Computed values

HSE run on ZnAl2O4 spinel (space group Fd-3m), -1% biaxial strain in the (001) plane finished: calculated minimum direct energy gap = 6.058 eV
GGA-PBEsol run on CuSiBiS (space group R3m) finished: formation energy per atom = -0.05 eV per atom
r²SCAN run on zinc-blende InN, +1.2% biaxial strain in the (001) plane finished: strain energy = 1.709 meV/atom, average in-plane stress (σxx + σyy)/2 (tensile > 0) = 1.543 GPa
HSE12s run on beta-PbO2, -1.2% biaxial strain in the (100) plane finished: atomic volume = 13.4 Å³ per atom; vs experiment: unstrained PbO2 (P42/mnm): volume = 13.88 Å³/atom (diffraction)
GGA-PBEsol run on cubic NbOsP (space group #216) finished: bulk modulus K = 231 GPa
r²SCAN run on hexagonal Zr6Zn2P (space group #189) finished: DOS within ~0.2 eV of EF = 1.223 states/eV per atom
HSE run on tetragonal NaBaAgVSe4 (space group #82) finished: magnetic moment per atom = 0.12 μB per atom
HISS run on CrB-type VB, -0.8% uniaxial strain along [010] (remark: without LO-TO splitting) finished: ω_max(Γ) = 813 cm⁻¹